Calculated properties

Cr6AlSi [P4/mmm]
functional: PET-OMat-S (machine-learned potential)
mean atomic volume: 12.5 Å³ per atom

TaRhNiCu [I-4m2]
functional: r2SCAN+rVV10
enthalpy of formation: -0.36 eV/atom

Y3AsTe2 [P-3m1], +1.5% (0001) biaxial strain
functional: HISS+SOC
calculated E_g: 0.00 eV

TlBiTe2 [R3m]
functional: LDA
enthalpy of formation: -0.24 eV/atom

Sb2O2Se [P21/m]
functional: HSE06+D3(BJ)
enthalpy of formation: -0.80 eV/atom

NbPt2S2Se4 [P3m1]
functional: r2SCAN+rVV10
minimum optical phonon frequency ω_min at the Γ point (imaginary modes negative): 23.93 1/cm

RhBiSe [P213], under an applied pressure of 10 GPa
functional: HSE12s
calculated minimum direct energy gap: 1.163 eV

LaFeGe3 [I4mm], -2.25% biaxial strain in the (001) plane
functional: r²SCAN
mean atomic volume: 18.2 Å³ per atom
experiment: unstrained LaFeGe3 (I4mm): volume = 19.01 Å³/atom (295 K, diffraction)

NbMo [Amm2]
functional: PBEsol
DOS near E_F (about ±0.2 eV): 0.625 states/eV per atom
VRH shear modulus G: 82.15 GPa
E_VRH: 220.3 GPa
isotropic Poisson ratio (VRH): 0.341
polycrystalline P-wave velocity: 5.944 km/s
aggregate shear-wave velocity V_S: 2.920 km/s

PtNO2F6 [Cmmm], at 2 GPa
functional: r2SCAN+D3(BJ)
remark: doubtful: two programs disagree under rVV10
lattice parameter along the a axis: 6.381 Å
volume change: -6.815 %

TiV2MoSe6 [R3]
functional: AM05
remark: doubtful
DOS near E_F (about ±0.2 eV): 0.662 states/eV per atom
spin polarisation near the Fermi level: 45.13 %
highest spin magnetic moment among all atomic sites: 1.733 μ_B

BiNbO4 [I41/amd]
functional: LAK
directionally averaged hole effective mass (harmonic mean): 0.646 m_0